crystal  symmetry  case  lab value  functional  remark  calculated band gap [eV]
Li2BaCaH6  Fm-3m, no. 225  -  -  DFT (LDA)  -  1.64
lead iron tantalate (Pb2FeTaO6)  Fm-3m, no. 225  -  -  DFT (PBE)  not the ground state  0.17
BaS  P63/mmc  (11-20) surface, 10.9 Å film  bulk BaS (Fm-3m): band gap 4.0 eV  DFT (r2SCAN)  -  2.17
WMoSe4  C2/m  sheet, 1 layer  Mo0.5W0.5Se2 (monolayer, P63/mmc): optical gap 1.63 eV (monolayer, 12 K, photoluminescence)  HSE06@PBE  -  2.04
GeBiInTe4  R3m  sheet, 1 layer  -  HSEsol  -  0.35
InAlGaAs3  C2221  -  -  DFT (PBEsol)  -  0.52
olivine LiFeAsO4  Pnma  -  -  DFT (r2SCAN)  not the ground state  0.74
Nb2VSn  Ama2  -  -  DFT (LDA)  -  0.00
TaNbC2 (10-10) surface  R-3m, no. 166  5.4 Å thick film  -  DFT (PBE)  -  0.00
SnPbAl4O8  Pm, no. 6  -  -  DFT (r2SCAN)  -  4.08
chalcopyrite silver gallium sulfide (1 1 0) surface  I-42d, no. 122  10.0 Å thick film  bulk AgGaS2 (I-42d): band gap 2.73 eV (direct)  HSE06@PBE  -  2.80
Pb5SnSe6 (0 1 0) surface  C2/m, no. 12  12.9 Å thick film  -  MS2  -  0.64
CuAl3  P4/mmm, no. 123  -  -  DFT (PBE)  -  0.00
tetragonal lanthanum oxychloride  -  -  -  DFT (r2SCAN)  -  4.56
In3PAs2 (1 0 0) surface  Imm2, no. 44  8.5 Å thick film  bulk In3PAs2 (alloy, F-43m): band gap 0.7 eV (0 K, transmission edge and photoluminescence)  hybrid DFT (HSE06)  -  1.72
scandium niobate (ScNbO4)  Cmc2_1, no. 36  -  ScNbO4 (monoclinic wolframite-type, P2/c): band gap 4.8 eV (powder, UV-vis diffuse reflectance)  rSCAN  -  3.53
ZnCd3S2Se2  Fmm2, no. 42  -  -  PBE+D3(BJ)+U  -  0.90
SnSiO4  P-42_1m, no. 113  -  -  PBE0@PBE  -  4.75
S-phase MgCuAl2 (0 0 1) surface  -  10.7 Å thick film  -  DFT (PBE)  -  0.00
zinc blende SiGe (1 1 0) surface  -  H-terminated 9.9 Å slab  Si0.5Ge0.5 (alloy, amorphous): optical gap 1.43 eV (film, hydrogenated a-Si,Ge:H, about 50 at.% Ge, magnetron sputtered, Tauc plot)  DFT (PBE)  -  1.11
NaLiCl2 (1 1 0) surface  P4/mmm, no. 123  8.1 Å thick film  -  DFT (PBEsol)  -  5.32
magnesium oxide (MgO)  -  (1 1 0) slab, 18.0 Å thick film  bulk MgO (Fm-3m): band gap 7.83 eV  LAK  -  2.54
β-tin nitride  -  -  Sn3N4 (γ, spinel, Fd-3m): band gap 1.55 eV  B3LYP  -  1.74
GeSb2Se2Te2  R3m  sheet, 1 layer  -  LDA (VWN)  -  0.60
Ru2PAs (0 1 0) surface  Pmn2_1, no. 31  16.9 Å thick film  -  DFT (PBEsol)  -  0.00
CsCl-type VMn (1 1 0) surface  -  4.0 Å thick film  -  DFT (PBE)  doubtful  0.00
Fe4Co  -  (100) slab, approximately 11 Å thick, {211} in cubic notation  -  DFT (PBE)  -  0.00
HfWNi4  -  (100) slab, t_film ≈ 8 Å, surface ∥ parent {001}_tet, Pt replacing the outermost Ni  -  SCAN  -  0.00
beta-GaSe  P63/mmc  sheet, 3 layers  GaSe (P63/mmc): band gap 2.3 eV (film, 3 layers, 77 K, scanning tunnelling spectroscopy)  optB86b-vdW  -  1.34
HfTaNb2N4 (11-20) surface  P3m1, no. 156  7.5 Å thick film  -  DFT (PBE)  -  0.00
gallium nitride (GaN)  -  (10-10) slab, 5.6 Å thick film  bulk GaN (P63mc): band gap 3.5 eV (bulk)  optB88-vdW  -  1.80
chromium(III) chloride (CrCl3)  -  2D sheet  -  hybrid DFT (HSE06)  -  3.74